Computed values

With DFT-PBE, we obtain for Mn2STe (P-6m2, no. 187) an atomic volume of 19.6 Å³ per atom.
With DFT-PBEsol, we obtain for HfSi3CGe3 (Pmm2) (-1% biaxial strain in the (100) plane) an atomic volume of 19.0 Å³ per atom.
With DFT-PBE, we obtain for antifluorite SnMg2 (Fm-3m, no. 225) (at 2 GPa) an atomic volume of 25.4 Å³ per atom. As measured, SnMg2 (Fm-3m) at ambient pressure has a volume of 25.73 Å³/atom (diffraction).
With DFT-r2SCAN, we obtain for Ag (R-3m, no. 166) an atomic volume of 17.3 Å³ per atom. When Ag (Fm-3m) is measured, the volume is 17.06 Å³/atom (diffraction).